{"compound": "ScAuAl", "space_group": "P-62c, No. 190", "system": "Zn_Au center (next to 6 Al and 3 Sc), 1 in every 12 substituted", "method": "GGA-PBEsol", "remark": "doubtful: the k-mesh, or the interpolation on it, may be too coarse", "cell length a [angstrom]": 7.109, "lattice constant c [angstrom]": 7.408, "⟨d⟩ from the doped site to its 9 NNs [angstrom]": 2.674, "atomic volume change ΔΩ/Ω_0 [%]": -0.542}
{"compound": "Heusler Co2MnGa", "space_group": "Fm-3m, No. 225", "method": "GGA-PBEsol", "cell length a [angstrom]": 5.656, "expt.": "a = 5.77 Å (L21 full Heusler, 300 K, powder XRD)"}
{"compound": "monoclinic tungsten trioxide", "space_group": "P21/c, No. 14", "system": "As_W center (site 2 of 2), 1 in every 8 substituted", "method": "r²SCAN", "cell length a [angstrom]": 7.415, "unit-cell parameter b [angstrom]": 7.439, "lattice constant c [angstrom]": 10.48, "⟨d⟩ from the doped site to its 6 NNs [angstrom]": 1.828, "atomic volume change ΔΩ/Ω_0 [%]": -4.380}
{"compound": "Sn4S7Te", "space_group": "Pm", "system": "In substituting for Sn (site 2 of 4), 12.5% In", "method": "r2SCAN+D3(BJ)", "cell length a [angstrom]": 6.477, "unit-cell parameter b [angstrom]": 3.672, "lattice constant c [angstrom]": 11.99, "⟨d⟩ from the doped site to its 6 NNs [angstrom]": 2.621, "atomic volume change ΔΩ/Ω_0 [%]": -2.270}
{"compound": "Ba2MgAl7", "space_group": "P-4m2", "system": "Ag substituting for Mg, 1 in 4", "method": "r²SCAN", "cell length a [angstrom]": 4.578, "lattice constant c [angstrom]": 11.53, "⟨d⟩ from the doped site to its 4 NNs [angstrom]": 2.663, "atomic volume change ΔΩ/Ω_0 [%]": -0.814}
{"compound": "AgZn2BO4", "space_group": "I222, No. 23", "method": "r²SCAN", "cell length a [angstrom]": 4.761, "unit-cell parameter b [angstrom]": 4.762, "lattice constant c [angstrom]": 7.362, "mass density [g cm⁻³]": 6.237, "mean nearest-neighbour (NN) spacing [angstrom]": 1.722, "average distance from B to its 4 nearest neighbors [angstrom]": 1.488}
{"compound": "Fr2Na3I5", "space_group": "C2/m, No. 12", "method": "GGA-PBEsol", "cell length a [angstrom]": 17.25, "unit-cell parameter b [angstrom]": 4.950, "lattice constant c [angstrom]": 12.27, "mass density [g cm⁻³]": 4.443, "mean nearest-neighbour (NN) spacing [angstrom]": 3.277, "interaxial angle β in the conventional cell [degrees]": 124.9}
{"compound": "Ba3Ag2", "space_group": "R-3, No. 148", "system": "Ca_Ba center (14-fold site), 1 in every 18 substituted", "method": "r²SCAN", "cell length a [angstrom]": 10.55, "lattice constant c [angstrom]": 19.23, "⟨d⟩ from the doped site to its 14 NNs [angstrom]": 3.763, "atomic volume change ΔΩ/Ω_0 [%]": -0.572}
{"compound": "niobium pentoxide", "space_group": "C2/m, No. 12", "method": "GGA-PBEsol", "cell length a [angstrom]": 8.439, "unit-cell parameter b [angstrom]": 6.713, "lattice constant c [angstrom]": 5.687, "interaxial angle β in the conventional cell [degrees]": 129.8}
{"compound": "Fe2NiB2", "space_group": "Immm, No. 71", "method": "GGA-PBEsol", "cell length a [angstrom]": 3.022, "unit-cell parameter b [angstrom]": 4.358, "lattice constant c [angstrom]": 6.394, "mass density [g cm⁻³]": 7.573, "mean nearest-neighbour (NN) spacing [angstrom]": 1.957, "average distance from Fe to its 4 nearest neighbors [angstrom]": 2.150}
{"compound": "MgZn5S3Te3", "space_group": "P3m1, No. 156", "system": "Se_S center (next to 4 Zn), 1 in every 9 substituted", "method": "r²SCAN", "cell length a [angstrom]": 4.120, "lattice constant c [angstrom]": 20.10, "⟨d⟩ from the doped site to its 4 NNs [angstrom]": 2.520, "atomic volume change ΔΩ/Ω_0 [%]": 0.721}
{"compound": "TiTa2Ru5Al2", "space_group": "P4/mmm, No. 123", "method": "r²SCAN", "cell length a [angstrom]": 3.091, "lattice constant c [angstrom]": 15.24}